DFT results

PBEsol run on C2 Nb1 V1 in No. 25 finished: mean density of states in a window of roughly ±0.2 eV centred on E_F = 0.971 states/eV per atom, mean carrier speed at the Fermi energy = 2.612 10⁵ m/s, isotropic shear modulus μ (Hill approximation) = 78.63 GPa, Young's modulus (Voigt–Reuss–Hill average) = 216.1 GPa, isotropic Poisson ratio (VRH) = 0.374, isotropic aggregate V_P = 7.567 km s⁻¹
LDA run on Ag1 Mn1 O2 in No. 12, under biaxial strain of +2% in the (100) plane, other dimensions fixed (remark: not the ground state) finished: mean density of states in a window of roughly ±0.2 eV centred on E_F = 0.193 states/eV per atom, mean carrier speed at the Fermi energy = 2.061 10⁵ m/s, DOS spin polarization near E_F = 30.65 %, max. atomic spin moment m_s = 3.567 μ_B
vdW-DF2 run on Ac1 Ag2 B1 Se4 in No. 23 finished: ΔH_f = -0.7 eV atom⁻¹
PBEsol run on Ag2 Zn1 in No. 139, +2.4% (100) biaxial strain finished: mean density of states in a window of roughly ±0.2 eV centred on E_F = 0.281 states/eV per atom, mean carrier speed at the Fermi energy = 11.60 10⁵ m/s
r2SCAN+SOC run on Hf1 Re1 in No. 221 finished: ΔH_f = -0.3 eV atom⁻¹
PBEsol run on Al3 Nb2 Ta1 Ti3 W3 in No. 44, under biaxial strain of +2% in the (001) plane, other dimensions fixed finished: frequency of the lowest Γ-point optical mode (negative values denote imaginary frequencies) = 72.21 1/cm
HSE06 run on ZrNbAl4 in P6/mmm finished: ΔH_f = -0.3 eV atom⁻¹
HSE06 run on ordered LiSe₀.₇₅S₀.₂₅ in No. 156, shear strain of +5.4% between the [0001] and [112̄0] directions (remark: without LO-TO splitting) finished: maximum zone-center phonon frequency (no LO-TO splitting) = 376 1/cm
SG4 run on Mo3Al in Immm finished: calculated VBM–CBM gap = 0.0 eV; vs experimental value: Mo3Al (Pm-3n): band gap = 0 eV (a metal, no gap)
HSE06 run on Hf2V3Co in R-3m, -2% uniaxial strain along [11-20] finished: frequency of the lowest Γ-point optical mode (negative values denote imaginary frequencies) = 34.97 1/cm
MACE-MPA-0 (machine-learned potential) run on Hg7S3Te4 in Imm2 (remark: without LO-TO splitting) finished: maximum zone-center phonon frequency (no LO-TO splitting) = 232 1/cm
r²SCAN run on Ir1 Ni1 Sc1 Y1 in No. 216 finished: mean density of states in a window of roughly ±0.2 eV centred on E_F = 0.522 states/eV per atom, mean carrier speed at the Fermi energy = 6.032 10⁵ m/s, ħω_p (directional average) = 5.481 eV, ρ × λ (directional average) = 10.41 10⁻¹⁶ Ω m²
OFR2 run on Au1 Cu1 Y2 in No. 225 finished: V/N = 21 Å3/atom
PBEsol run on Ca2 O8 Si3 in No. 12 finished: ΔH_f = -2.9 eV atom⁻¹
PBEsol run on Mg2CdHgTe4 in P3m1 finished: V/N = 34 Å3/atom
PBEsol run on Hg5 S2 Se2 Te1 in No. 160 finished: c44 = 11.85 GPa, isotropic Poisson ratio (VRH) = 0.374, isotropic aggregate V_P = 2.978 km s⁻¹, isotropic aggregate V_S = 1.337 km s⁻¹, elastic Debye temperature θ_D = 147.1 K
r²SCAN run on Cd1 Cu2 S1 Se3 Sn1 in No. 8, uniaxial [010] strain of +3%, laterally clamped finished: strain energy = 6.633 meV/atom, σ (uniaxial, tension positive) = 2.899 GPa
r²SCAN run on HfPb2GeO8 in Cmm2 finished: calculated VBM–CBM gap = 0.8 eV
r²SCAN run on Cu3 In1 in No. 187 finished: ρλ figure of merit for c-axis transport = 9.008 10⁻¹⁶ Ω m²
rVV10 run on AlZn3GaSe6 in R3m finished: B_0 = 50 GPa
LDA run on Co1 In1 Pd1 Sc1 in No. 216 (remark: doubtful) finished: V/N = 15 Å3/atom
r2SCAN+rVV10 run on O1 Pb1 S1 in No. 18 finished: lattice constant a = 4.806 Å, unit cell dimension b = 5.932 Å, unit-cell parameter c = 8.739 Å, crystal density = 6.805 g/cc, nearest-neighbor distance averaged over all atoms = 2.110 Å
WC run on Cl2 Cu1 K1 in No. 166, +2% (0001) biaxial strain finished: V/N = 36 Å3/atom
r2SCAN0+SOC run on Cd4 Hg1 Se1 Te4 in No. 82, uniaxial [110] strain of +2.4%, laterally clamped finished: calculated VBM–CBM gap = 1.7 eV
PBEsol run on C1 Ge1 Si6 in No. 156, +0.5% (0001) biaxial strain finished: V/N = 18 Å3/atom
PET-OMat-S (machine-learned potential) run on Na2 S2 Se2 Sn1 Zn1 in No. 5 finished: V/N = 28 Å3/atom
PBEsol run on ordered Sc₀.₅In₀.₅N in No. 166 finished: direction-averaged hole mass m_h (harmonic mean) = 0.403 m_0, isotropic shear modulus μ (Hill approximation) = 121.1 GPa, Young's modulus (Voigt–Reuss–Hill average) = 301.3 GPa, c11 = 382.0 GPa, c12 = 112.3 GPa
r²SCAN run on Al2 In1 N4 Sc1 in No. 12, -1% (001) biaxial strain finished: strain energy = 3.087 meV/atom, mean in-plane stress σ_∥ (positive = tensile) = -4.697 GPa
rVV10 run on Hg1 N1 S1 Y1 in No. 166 (remark: doubtful: the cell is unstable against strain in DFT) finished: c11 = 62.80 GPa, c12 = 8.06 GPa, c13 = 29.61 GPa, c33 = 57.62 GPa, c44 = -22.34 GPa
vdW-DF-cx run on Ag1 Al1 Hf1 Pd1 in No. 216, at the lattice parameters of HfPdAgIn finished: calculated VBM–CBM gap = 0.0 eV
PET-OMat-S (machine-learned potential) run on Ag2 Al1 Pd2 in No. 139, shear strain of +3% between the [100] and [001] directions finished: strain energy = 2.425 meV/atom, stress in shear = 1.625 GPa
r²SCAN run on Cu1 Hf1 Ir1 in No. 63, +1.6% (010) biaxial strain finished: mean density of states in a window of roughly ±0.2 eV centred on E_F = 0.567 states/eV per atom, strain energy = 6.693 meV/atom, mean in-plane stress σ_∥ (positive = tensile) = 4.137 GPa